DFT results

r²SCAN+rVV10 predicts that CaCsAs (P4/nmm, #129) has an average volume per atom of 36.3 Å³ per atom. r²SCAN+rVV10 predicts that AlScZn₃O₆ (R3m, #160) has an average volume per atom of 11.1 Å³ per atom. r2SCAN meta-GGA gives Ru₂ThSiC (Cmcm, #63) an average volume per atom of 15.8 Å³ per atom. Experimentally, CdTlCl3 (Pnma) has a volume of 26.44 Å³/atom (diffraction). r²SCAN+rVV10 predicts that CdTlCl₃ (Pnma, #62) has an average volume per atom of 25.7 Å³ per atom. BEEF-vdW gives ScCu2Si2 (I4/mmm) an average volume per atom of 14.8 Å³ per atom. r2SCAN meta-GGA predicts that PON (I212121) has an average volume per atom of 12.4 Å³ per atom. In the lab, Sr3GaP3 (Cmce) shows a volume of 26.57 Å³/atom (200 K, diffraction). r²SCAN+rVV10 predicts that Sr3GaP3 (Cmce) has an average volume per atom of 26.4 Å³ per atom. r2SCAN meta-GGA predicts that Ca₃Si₄ (C2/c, #15) has an average volume per atom of 22.4 Å³ per atom. Experimentally, GeS2 (I-42d) has a volume of 22.88 Å³/atom (diffraction). r²SCAN+rVV10 gives GeS₂-II an average volume per atom of 23.3 Å³ per atom. DFT (PBEsol) gives GaScBa₂O₅ (Imma, #74) an average volume per atom of 15.0 Å³ per atom. When YOF (R-3m) is measured, the volume is 13.10 Å³/atom (diffraction). DFT (PBEsol) predicts that YOF (Fddd, #70) has an average volume per atom of 13.0 Å³ per atom. r²SCAN+rVV10 gives chalcopyrite InLiTe₂ (I4̄2d, #122) an average volume per atom of 32.7 Å³ per atom. In the lab, ReSi2 (I4/mmm) shows a volume of 12.58 Å³/atom (diffraction). r2SCAN meta-GGA predicts that tetragonal ReSi₂ has an average volume per atom of 13.0 Å³ per atom. DFT (PBEsol) predicts that Tm2Ni4ZnIn (Pmm2) has an average volume per atom of 15.9 Å³ per atom. r2SCAN meta-GGA predicts that Pd₂Pr₂Ca (C2/m, #12) has an average volume per atom of 27.2 Å³ per atom. DFT (PBEsol) predicts that CuThSb₂ (P4/nmm, #129) has an average volume per atom of 23.1 Å³ per atom.